Computed values

Sc<sub>2</sub>S<sub>2</sub>Se (Immm) was studied in r2SCAN meta-GGA, where its calculated energy gap equals 1.58 eV.

Ba<sub>6</sub>Zn<sub>2</sub>HgIn<sub>3</sub> (Immm) was studied in r2SCAN meta-GGA, where its lattice parameter along the a axis equals 5.932 Å, its unit-cell parameter b equals 8.412 Å, its c equals 17.80 Å, its mass density equals 5.608 g/cm3, its nearest-neighbor distance averaged over all atoms equals 3.621 Å and its minimum distance from In to its nearest neighbors equals 3.614 Å.

Within LAK, Fe<sub>2</sub>WCSn (P4/mmm) (remark: doubtful: it includes the strain energy of another functional's geometry) is found to have an E<sub>f</sub> of 0.41 eV per atom.

Na<sub>2</sub>TaNbO<sub>6</sub> (Imm2) was studied in MACE-MPA-0 (machine-learned potential), where its E<sub>f</sub> equals -2.68 eV per atom.

Within MACE-MPA-0 (machine-learned potential), PtCoAl (P-62m) is found to have an E<sub>f</sub> of -0.44 eV per atom.

BaTlO<sub>3</sub> (Pm-3m) was studied in DFT (PBEsol), where its average DOS within approximately ±0.2 eV of the Fermi level equals 0.394 states/eV per atom, its VRH shear modulus G equals 51.47 GPa, its E<sub>VRH</sub> equals 132.9 GPa, its elastic tensor component C<sub>11</sub> equals 200.9 GPa, its elastic tensor component C<sub>12</sub> equals 58.34 GPa and its elastic tensor component C<sub>44</sub> equals 41.29 GPa.

Fe<sub>3</sub>GaIn<sub>2</sub> (P4/mmm) was studied in DFT-LDA (remark: doubtful: it relaxed to a cell whose proportions differ from the given one's by over 8%; without LO-TO splitting), where its highest optical phonon frequency at Γ equals 257 1/cm.

Within r2SCAN+D3(BJ)-ATM, AgAl<sub>2</sub>S<sub>4</sub> (P-42m) (under biaxial strain of +1% in the (001) plane) is found to have a V/N of 21.9 Å³ per atom.

Within r2SCAN meta-GGA, Pt<sub>2</sub>Ru<sub>2</sub>GeSi<sub>3</sub> (Pm) (remark: doubtful: the gap is so narrow that the bands may be crossed or inverted) is found to have a calculated energy gap of 0.03 eV.

MnCoPd<sub>2</sub>Ni<sub>2</sub> (P2/m) (+1.5% uniaxial strain parallel to [010]) was studied in DFT (PBEsol), where its calculated energy gap equals 0.00 eV.

Within HSE06 hybrid DFT, Y<sub>4</sub>Ni<sub>3</sub>Pt (P4/mmm) (lattice fixed to that of Y<sub>4</sub>Rh<sub>3</sub>Pt) is found to have a calculated energy gap of 0.00 eV.

Ti<sub>5</sub>Mo<sub>4</sub>Fe (P4/mmm) was studied in DFT (PBEsol), where its E<sub>f</sub> equals -0.11 eV per atom.

Rb2InBiBr6 (Fm-3m) (on the lattice of Rb2InBiI6) was studied in evGW0@r2SCAN, where its calculated direct band gap equals 3.446 eV and its 50th-percentile optical transition energy equals 6.295 eV.

Ag<sub>3</sub>In<sub>5</sub> (Pmmm) was studied in DFT (PBEsol), where its average DOS within approximately ±0.2 eV of the Fermi level equals 0.348 states/eV per atom.

HfOI<sub>2</sub> (R3m) (at 1 GPa) was studied in PBE0, where its calculated energy gap equals 2.49 eV.

Within r2SCAN meta-GGA, Ru5Co3PtNi (P4mm) is found to have an average DOS within approximately ±0.2 eV of the Fermi level of 1.135 states/eV per atom, a DOS spin polarization near E<sub>F</sub> of -8.30 % and a maximum local spin moment of 1.464 Bohr magnetons.

Within DFT-LDA, MgCN<sub>2</sub> (R-3m) (under biaxial strain of -0.5% in the (11-20) plane) is found to have a V/N of 10.4 Å³ per atom.

Within HSE06 hybrid DFT, MnGaSbS (R3m) (remark: not the ground state) is found to have a maximum local spin moment of 4.538 Bohr magnetons.

FeNi4Zn2Sn (P4/mmm) was studied in DFT (PBEsol) (remark: not the ground state; without LO-TO splitting), where its highest optical phonon frequency at Γ equals 262 1/cm.

Within evGW@r2SCAN, ZnAl<sub>2</sub>Se<sub>4</sub> (R-3m) is found to have a calculated energy gap of 2.38 eV. In the lab, ZnAl2Se4 (I-4) shows a band gap of 3.52 eV (13 K, optical energy gap).

Within TM, Cu<sub>3</sub>AsSe<sub>4</sub> (Pc) is found to have an average DOS within approximately ±0.4 eV of the Fermi level of 0.615 states/eV per atom.

Within MACE-MPA-0 (machine-learned potential), MoWAl<sub>2</sub>Co<sub>4</sub> (Amm2) is found to have an incompressibility of 187 GPa.

PbNi2Br6 (P-31m) was studied in HSE06 hybrid DFT, where its net magnetic moment μ equals 0.44 Bohr magnetons per atom.

Within r2SCAN meta-GGA, Fe<sub>2</sub>Co<sub>5</sub>Ni<sub>5</sub> (C2/m) is found to have an average DOS within approximately ±0.4 eV of the Fermi level of 0.807 states/eV per atom, a DOS spin polarization near E<sub>F</sub> of -67.04 % and a maximum local spin moment of 2.991 Bohr magnetons.